Computed values

| Formula | Space group | System | measured | Theory | Result |
|---|---|---|---|---|---|
| corundum-type dititanium trioxide | R3̄c | +0.5% biaxial strain parallel to (101̄0) | unstrained Ti2O3 (R-3c): volume 10.44 Å³/atom (diffraction) | GFN1-xTB (tight binding) | atomic volume 9.5 Å^3/atom |
| Al₂NP | R3m | +2.4% biaxial strain parallel to (0001) | - | HSE | theoretical bandgap 0.36 eV |
| PbGe | F-43m | - | - | GGA-PBE | unit cell dimension a 6.429 Å; ρ 6.995 g/cm^3; mean distance to the closest neighbouring atom 2.784 Å; minimum distance from Pb to its nearest neighbors 2.784 Å; largest Pb–ligand distance in the first coordination shell 2.784 Å |
| PtSr₂O₂S₂ | Imm2 | - | - | MACE-MPA-0 (machine-learned potential) | lowest optical phonon frequency at Γ (imaginary shown as negative) -88.00 cm^-1 |
| ordered GeS₀.₅Se₀.₅ | R3̄m | at p = 4 GPa | - | GGA-PBE | atomic volume 20.0 Å^3/atom |
| In₂O₃ (indium sesquioxide) | Pnma | - | In2O3 (Ia-3): density 7.12 g/cm³ (bulk) | r²SCAN | ρ 7.755 g/cm^3; mean distance to the closest neighbouring atom 2.139 Å; unit cell dimension a 5.730 Å; cell parameter along the b axis 3.165 Å; c 13.11 Å; d_min(In–any atom) 2.093 Å |
| PtHfGe | P6̄2m | at p = 2 GPa | - | LAK | theoretical bandgap 0.00 eV |
| TaP | P-6m2 | - | - | PBE+SOC | density of states within about 0.2 eV of the Fermi energy 0.138 states/eV per atom |